First-principles data

In experiments on Cu2ZnGeS4 (Pmn21), the band gap is 2.04 eV (orthorhombic). HSE06+D3 predicts that wurtzite-stannite Cu2ZnGeS4 (Pmn21) has a computed energy gap of 1.99 eV.
PBE0 gives PtCa₇Sr₂₄O₃₂ (No. 38) a volumetric mass density of 4.90 g/cc and a signed distance to the hull of all other phases (positive above) of 66 meV atom⁻¹.
r2SCAN gives Al₈Mn₄Tb (No. 139) a volumetric mass density of 4.90 g/cc, a signed distance to the hull of all other phases (positive above) of -10 meV atom⁻¹ and an electronic density of states at the Fermi level N(E_F) of 0.30 per eV per atom.
r2SCAN gives an interstitial B atom in Cu₃Pt₅ (No. 166) (remark: sensitive to the k-mesh) a single-atom boron binding energy in the host of -0.21 eV.
r2SCAN gives Zr₆Hf₃N (No. 36) a ΔE_f of -0.41 eV atom⁻¹.
r2SCAN predicts that WCsF₇ (No. 205) has a bulk modulus B_0 of 16 GPa.
r2SCAN0 gives Ba15CrHf16O48 (I4mm) a volumetric mass density of 8.24 g/cc and a signed distance to the hull of all other phases (positive above) of 19 meV atom⁻¹.
r2SCAN+U predicts that Mg₂FeAlTi₂P₆O₂₄(101̄4) surface (No. 146) has a surface energy γ of 0.72 J/m².
r2SCAN gives InIrGd (No. 189) (remark: the magnetic order is undecided) a maximum on-site magnetic moment of 7.08 μ_B, a μ_0M of 0.00 T, a magnitude of the spin polarisation P at the Fermi energy of 0.00 % and an energy of the lowest non-ferromagnetic order relative to the ferromagnetic state of -4 meV per magnetic atom.
HSE06 gives FeZnGe₂O₆ (No. 15) a ΔE_f of -1.66 eV atom⁻¹.
PBEsol ΔSCF, scaled to measurement gives BaSiF₆ (No. 166) an estimated position of the lowest-energy 4f–5d absorption of trivalent cerium of 5.62 eV.
r2SCAN predicts that Cu₂Pt₅Y₃(201) surface (No. 127) has a surface energy γ of 1.51 J/m².